formula  space group  system  measured  theory  remark  result
LiI  P63mc  -  LiI (Fm-3m): highest zone-centre phonon 144 cm⁻¹ (film, far-infrared transmission)  MACE-MPA-0+D3(BJ) (machine-learned potential)  without LO-TO splitting  ω$_{max}$(Γ) 315 cm⁻¹
NiCoSi$_{4}$  R$\bar{3}$m, #166  uniaxially strained by +0.75% along [11$\bar{2}$0]  -  GGA-PBE  -  mean transverse strain ε$_{trans}$ -0.210 %
NbTaSc$_{2}$Se$_{6}$  R3, #146  at 0.5 gigapascals  -  PET-OMAD-S (machine-learned potential)  -  volume per atom 21.4 A^3/atom
MgSiN2  P3m1  at 12 GPa  MgSiN2 (wurtzite-derived orthorhombic, Pna21) at ambient pressure: highest zone-centre phonon 1026 cm⁻¹ (powder, Raman)  SCAN  without LO-TO splitting  ω$_{max}$(Γ) 1106 cm⁻¹
HfVO4  R-3m  on the lattice of HfSnO4  -  r²SCAN  -  N(E) within ~0.2 eV of E$_{F}$ 0.521 states/eV per atom; spin polarization P close to the Fermi level 99.94 %; largest local spin magnetic moment μ$_{spin}$ 1.240 μ_B
HfNiGe2  Pmmn  -  -  GGA-PBE  -  D$_{calc}$ 9.956 g cm⁻³; mean NN distance 2.526 angstrom; unit-cell parameter a 4.043 angstrom; b lattice parameter 5.915 angstrom; cell length c 5.335 angstrom; avg. NN distance at the Ni site (12 neighbors) 2.867 angstrom
L10 PtNi  P4/mmm, #123  -  -  MACE-MPA-0 (machine-learned potential)  -  ΔE relative to P2 -35.91 meV atom⁻¹
MnTe  Cmc21  +0.75% uniaxial strain along [010]  -  GGA-PBEsol  -  largest Te–ligand distance in the first coordination shell 2.667 angstrom
lithium fluoride (LiF)  -  at 5 gigapascals  LiF (Fm-3m) at ambient pressure: volume 8.17 Å³/atom (diffraction)  rSCAN  -  volume per atom 7.4 A^3/atom
SnSi$_{3}$CGe$_{3}$  Pmm2, #25  (001) biaxial strain, ε = -1.2%  -  PBEsol+D3(BJ)  -  N(E) within ~0.2 eV of E$_{F}$ 0.123 states/eV per atom
Al$_{4}$CuRu  P4/mmm, #123  (001) biaxial strain, ε = +1%  -  MACE-MPA-0 (machine-learned potential)  -  E$_{strain}$ 2.511 meV atom⁻¹; mean in-plane normal stress in the tension-positive convention 2.380 GPa
BiMgSr$_{2}$O$_{6}$  Fm$\bar{3}$m, #225  -  -  r²SCAN  without LO-TO splitting  ω$_{max}$(Γ) 719 cm⁻¹
lead metastannate (PbSnO$_{3}$)  Pm$\bar{3}$m, #221  at the lattice parameters of PbTiO$_{3}$  -  GGA-PBEsol  -  Voigt-Reuss-Hill Poisson ratio ν$_{VRH}$ 0.311; polycrystalline P-wave velocity 6.452 km/s; polycrystalline transverse sound velocity 3.378 km/s; Debye temperature Θ$_{D}$ from the average sound velocity 490.6 K
Co$_{2}$MoTiSi$_{2}$  Pmc2$_{1}$, #26  at 4 gigapascals  -  GGA-PBEsol  -  volume per atom 12.2 A^3/atom
Zn$_{2}$CoMo  P4/mmm, #123  -  -  WC  -  computed VBM–CBM gap 0.00 eV
ordered In$_{0.5}$Ga$_{0.5}$Sb  Cm, #8  Cm ordering, 54% unlike pairs  -  MACE-MPA-0 (machine-learned potential)  -  ΔE$_{f}$ -0.13 eV/atom
lutetium niobate (LuNbO$_{4}$)  Cmmm, #65  -  -  r²SCAN  doubtful  directionally averaged hole effective mass (harmonic mean) 2.574 mₑ
MoNbTaP$_{3}$  R3, #146  (10$\bar{1}$0) biaxial strain, ε = +0.8%  -  GGA-PBEsol  -  computed VBM–CBM gap 0.00 eV
tetragonal hafnia  -  -  HfO2 (phase not stated): formation enthalpy -271.5 kcal/mol, or -3.924 eV/atom (298 K)  GGA-PBE  -  ΔE$_{f}$ -3.41 eV/atom
C15 Cr$_{2}$Nb  Fd$\bar{3}$m, #227  (111) biaxial strain, ε = -1%  -  GGA-PBE  -  N(E) within ~0.2 eV of E$_{F}$ 1.095 states/eV per atom; E$_{strain}$ 3.074 meV atom⁻¹; mean in-plane normal stress in the tension-positive convention -3.272 GPa
Ni$_{4}$Pd$_{4}$PtFe$_{3}$  Pmm2, #25  [100], [010] shear strain component = +2.25%  -  GGA-PBE  -  N(E) within ~0.4 eV of E$_{F}$ 0.950 states/eV per atom; spin polarization P close to the Fermi level -58.24 %; largest local spin magnetic moment μ$_{spin}$ 3.202 μ_B; E$_{strain}$ 2.144 meV atom⁻¹; τ 2.344 GPa
HgZnSSe  P4/mmm  -  -  PET-OMat-S (machine-learned potential)  -  volume per atom 20.8 A^3/atom
Cd$_{2}$Be$_{2}$SeTe$_{3}$  R3m, #160  -  -  PET-MAD-S 1.6 (machine-learned potential)  -  ΔE$_{f}$ -0.54 eV/atom
SnSb2Te4  -  sheet, -1.5% biaxial strain in its plane  -  PET-MAD-S 1.6 (machine-learned potential)  -  E$_{strain}$ 2.534 meV atom⁻¹; mean normal membrane stress (tension positive) -1.192 N/m
Mn$_{2}$V  P$\bar{3}$m1, #164  -  -  PET-OMat-S (machine-learned potential)  -  elastic constant C$_{11}$ 276.4 GPa; elastic constant C$_{12}$ 169.1 GPa; elastic constant C$_{13}$ 182.8 GPa; elastic constant C$_{33}$ 368.1 GPa; elastic constant C$_{44}$ -44.18 GPa
InBAsN  R3m, #160  -  -  PBE+D3(BJ)  -  computed VBM–CBM gap 0.00 eV
SmPtSi3  I4mm  -1.5% biaxial strain in the (001) plane  -  GGA-PBE  -  net magnetic moment μ 1.13 Bohr magnetons per atom
NbVC$_{2}$  R$\bar{3}$m, #166  -  -  GGA-PBE  -  N(E) within ~0.2 eV of E$_{F}$ 0.515 states/eV per atom
ordered Ga$_{0.5}$Al$_{0.5}$P  P3m1, #156  uniaxially strained by -1.6% along [0001]  -  GFN1-xTB (tight binding)  -  lowest zone-center optical phonon frequency (negative if imaginary) 80.46 cm⁻¹
SnO  Cmc21  at 2 GPa  SnO (P4/nmm) at ambient pressure: smallest direct gap 2.27 eV  HSE06@PBE  -  computed lowest direct band-gap energy E$_{dir}$ 2.182 eV
In3GaS4  P3m1  -  -  PBE+D3(BJ)  -  computed lowest direct band-gap energy E$_{dir}$ 0.834 eV
Zr3Ge3N8  R3  -  -  GGA-PBEsol  -  volume per atom 12.5 A^3/atom